Simulation summary

| formula | symmetry | case | theory | remark | result | lab value |
|---|---|---|---|---|---|---|
| Nb₆C₂ON₃ | Cm, monoclinic | ε_biax = +2.4% in the (001) plane, all other strains zero | hybrid DFT (HSE06) | - | DOS within ~0.4 eV of E_F 0.120 states/eV per atom; E(ε) − E(0) 27.70 meV/atom; mean biaxial stress (tension positive) 15.27 GPa | - |
| SrRu₂SiP | I4mm, tetragonal | - | DFT (LDA) | - | DOS within ~0.4 eV of E_F 0.433 states/eV per atom | - |
| W2AlGaS8 | Cm | +2.25% shear strain between [010] and [100] | DFT-PBEsol | - | DOS within ~0.4 eV of E_F 0.191 states/eV per atom; E(ε) − E(0) 1.351 meV/atom; shearing stress 1.068 GPa | - |
| AlB₂ | P6/mmm, hexagonal | - | DFT (r2SCAN) | - | DOS within ~0.4 eV of E_F 0.116 states/eV per atom; direction-averaged Drude plasma frequency 9.226 eV; basal-plane Drude plasma energy ħω_p 8.487 eV; free-carrier plasma energy in the c direction 10.55 eV; ρ × λ (directional average) 9.078 10⁻¹⁶ Ω m²; ρλ figure of merit for basal-plane transport 10.99 10⁻¹⁶ Ω m² | - |
| PbS₂ | Fd3̄m, cubic | at the lattice parameters of SnS₂ | DFT-PBEsol | - | DOS within ~0.4 eV of E_F 0.497 states/eV per atom | - |
| Mg₃Mn₂FePt₆ | Cmmm, orthorhombic | - | DFT (LDA) | not the ground state | DOS within ~0.4 eV of E_F 0.573 states/eV per atom; DOS spin polarization near E_F -38.55 %; max. atomic spin moment m_s 3.795 Bohr magnetons | - |
| Fe₂AlB₂ | Cmmm, orthorhombic | - | WC | - | DOS within ~0.4 eV of E_F 0.446 states/eV per atom; DOS spin polarization near E_F -9.01 %; max. atomic spin moment m_s 1.345 Bohr magnetons | ordered moment = 1 μB (orthorhombic AlFe2B2 type, powder, for Fe, magnetometry) |
| YLu₃Zr₂P₆ | Amm2, orthorhombic | ε_biax = +1.5% in the (010) plane, all other strains zero | r2SCAN+SOC | - | DOS within ~0.4 eV of E_F 0.263 states/eV per atom | - |
| TiSe | Pnma | - | DFT (LDA) | - | DOS within ~0.4 eV of E_F 0.655 states/eV per atom | - |
| Pt₄Pd₆LiAg | I4/mmm, tetragonal | - | AM05 | - | DOS within ~0.4 eV of E_F 1.299 states/eV per atom | - |
| Ba₂Au₂Ag₂Sn₃Ge | C2, monoclinic | - | DFT (r2SCAN) | - | DOS within ~0.4 eV of E_F 0.355 states/eV per atom; shear modulus (VRH average) 28.28 GPa; Young's modulus E in the Hill approximation 73.41 GPa; maximum zone-centre vibrational frequency of the computational cell 189.0 cm⁻¹; Poisson's ratio (Hill) 0.298; v_L (polycrystal) 3.408 km/s | - |
| Sn₃Ge₂CPb₂ | R3m, rhombohedral | - | DFT (r2SCAN) | - | DOS within ~0.4 eV of E_F 0.233 states/eV per atom; shear modulus (VRH average) 23.41 GPa; Young's modulus E in the Hill approximation 59.79 GPa; elastic stiffness constant C11 78.54 GPa; elastic stiffness constant C12 29.46 GPa; elastic stiffness constant C13 23.38 GPa | - |
| SnZr₃STe₇ | P3m1, trigonal | -2.4% equibiaxial strain in (0001) | rVV10 | - | DOS within ~0.4 eV of E_F 0.441 states/eV per atom; E(ε) − E(0) 9.368 meV/atom; mean biaxial stress (tension positive) -1.893 GPa | - |
| HfSnS₄ | P2/m, monoclinic | - | DFT (LDA) | - | DOS within ~0.4 eV of E_F 0.188 states/eV per atom | - |
| TiCu | Pmmm | on the lattice of TiIr | SOGGA | - | DOS within ~0.4 eV of E_F 1.233 states/eV per atom; DOS spin polarization near E_F 7.89 %; max. atomic spin moment m_s 0.572 Bohr magnetons | - |
| Ta₂NbMoS₈ | Pmm2, orthorhombic | - | r2SCAN+D3(BJ) | - | DOS within ~0.4 eV of E_F 0.511 states/eV per atom | - |
| ScPd₂Zn₃ | P4mm, tetragonal | - | vdW-DF-C09 | - | DOS within ~0.4 eV of E_F 0.445 states/eV per atom | - |
| Cu₅Sn | C2/m, monoclinic | - | DFT (r2SCAN) | - | DOS within ~0.4 eV of E_F 0.277 states/eV per atom | - |
| HfTa₃Nb₂C₆ | P3m1, trigonal | - | vdW-DF3-opt2 | - | DOS within ~0.4 eV of E_F 0.314 states/eV per atom | - |
| La₆Sb₂Se₃S | C2, monoclinic | - | BLYP | - | DOS within ~0.4 eV of E_F 0.573 states/eV per atom | - |
| TiAlCo2 | P4/mmm | - | DFT-PBEsol | - | DOS within ~0.4 eV of E_F 0.689 states/eV per atom; DOS spin polarization near E_F 17.02 %; maximum zone-centre vibrational frequency of the computational cell 367.5 cm⁻¹; max. atomic spin moment m_s 0.411 Bohr magnetons | TiAlCo2 (Fm-3m): ordered moment = 0.35 μB (for Co) |
| Mg₂Zn₃Al | R3̄m, rhombohedral | - | r2SCAN+D3(BJ) | - | DOS within ~0.4 eV of E_F 0.294 states/eV per atom | - |
| Zr₈HfTiGa₂ | I4/mmm, tetragonal | - | optPBE-vdW | - | DOS within ~0.4 eV of E_F 1.219 states/eV per atom | - |
| Pb₂GeSi | I2₁2₁2₁, orthorhombic | - | LAK | - | DOS within ~0.4 eV of E_F 0.152 states/eV per atom | - |